DFT results

Formula, Symmetry, Case, Functional, Result, experiment
tetragonal Cu2AuAsS4, I-42m, -, r2SCAN+rVV10, V/N 19.0 Å3/atom, -
monoclinic La2FeVO6, P2_1/c, -, r2SCAN+U, E_form -3.05 eV/atom, -
trigonal Nb5N4, P31m, -, r2SCAN meta-GGA, E_form -1.20 eV/atom, -
ScMn5, Amm2, -, r2SCAN meta-GGA, largest atomic magnetic moment 3.65 μ_B; volume magnetization μ0M 0.00 T; spin polarization ratio at the Fermi energy (absolute value) 0.00 %; energy of the lowest non-ferromagnetic order relative to the ferromagnetic state -288.3 meV per magnetic atom, -
β-NaFeO2-type MgSnN2 (010), -, -, r2SCAN meta-GGA, surface energy σ 1.76 J m⁻², -
NdMnAsO, P4/nmm, -, r2SCAN meta-GGA, crystallographic density Dx 6.50 g cm⁻³, -
CsCu2F6, I41/amd, -, HSE06 hybrid DFT, computed energy band gap 0.00 eV, -
orthorhombic Cu2As2O7, Fdd2, -, r2SCAN+U+rVV10, V/N 11.9 Å3/atom, "Cu2As2O7 (C2/c): volume = 12.40 Å³/atom (293 K, diffraction)"
FeTiTe, F-43m, "(100) surface, no spin", r2SCAN meta-GGA, surface energy σ 1.94 J m⁻², -
orthorhombic LaBiSbO6, Cmc2_1, -, r2SCAN+rVV10, E_form -2.12 eV/atom, -
orthorhombic Hf2Mn4Ga3C3, Cmcm, -, r2SCAN meta-GGA, largest atomic magnetic moment 2.41 μ_B; volume magnetization μ0M 0.00 T; spin polarization ratio at the Fermi energy (absolute value) 0.00 %; energy of the lowest non-ferromagnetic order relative to the ferromagnetic state -22 meV per magnetic atom, -
cubic ordered Hf0.5Ti0.5Pd3, Fm-3m, -, r2SCAN meta-GGA, E_form -0.75 eV/atom, -
Sr4CuO5, Immm, -, HSE06 hybrid DFT, V/N 15.6 Å3/atom, -
monoclinic MnV5N3, Cm, "double counting: following, bands: pbesol, kelvin: 600", "PBEsol+DMFT at 600 K, paramagnetic", gap in the paramagnetic DMFT spectral function 0.0 eV; DMFT local moment m_loc on long timescales 1.95 μ_B; instantaneous local moment (DFT+DMFT) 2.71 μ_B, -
tetragonal LiSrCuGeSe4, I-4, -, r2SCAN+rVV10, E_form -1.04 eV/atom, -
monoclinic Na3Mn3Si2O10, Pm, -, r2SCAN+U, magnetic moment per atom 0.22 μB/atom, -